P3N3F6 (Pnma): calculated and measured properties

Volume: measured: 15.39 Å³/atom (diffraction) | calculated: r²SCAN 14.99 Å³/atom; r²SCAN+rVV10 13.82 Å³/atom
Density: measured: 2.237 g/cm³ (orthorhombic, 293 K); 2.24 g/cm³ (orthorhombic, single crystal, X-ray diffraction); 2.26 g/cm³ (orthorhombic, X-ray diffraction) | calculated: r²SCAN+rVV10 2.49 g/cm³; r²SCAN 2.3 g/cm³